First-principles data

HfWO4 (Pmn21) (same cell size and shape as WTiO4) was studied in r2SCAN, where its computed band gap equals 0.00 eV.
strontium disulfide (I4/mmm) was studied in rSCAN, where its computed band gap equals 1.83 eV. Measurements on SrS2 (C2/c) find a band gap of 2.47 eV (nanostructure, diffuse reflectance).
zinc-blende CuCl (F-43m) was studied in HSE06+D3(BJ), where its computed band gap equals 2.34 eV. In the lab, it shows a band gap of 3.31 eV.
Within GW (G0W0 from PBE), Li6PBi (P-6m2) (+1.5% biaxial strain in (0001), no Poisson relaxation) is found to have a computed band gap of 0.93 eV.
AlGa2Sb3 (P3m1) was studied in GLLB-SC, where its computed band gap equals 0.65 eV.
ordered AlP0.25As0.75 (R3m) ((0001) in-plane biaxial strain of +3%) was studied in GW (G0W0 from PBE) (remark: doubtful: the k-mesh, or the interpolation on it, may be too coarse), where its computed band gap equals 1.84 eV.
Within LDA, NbWTa2S3Te3Se2 (P3m1) is found to have a computed band gap of 0.00 eV.
A sheet of Sn2ZrTiS8 was studied in HSEsol, where its computed band gap equals 0.89 eV.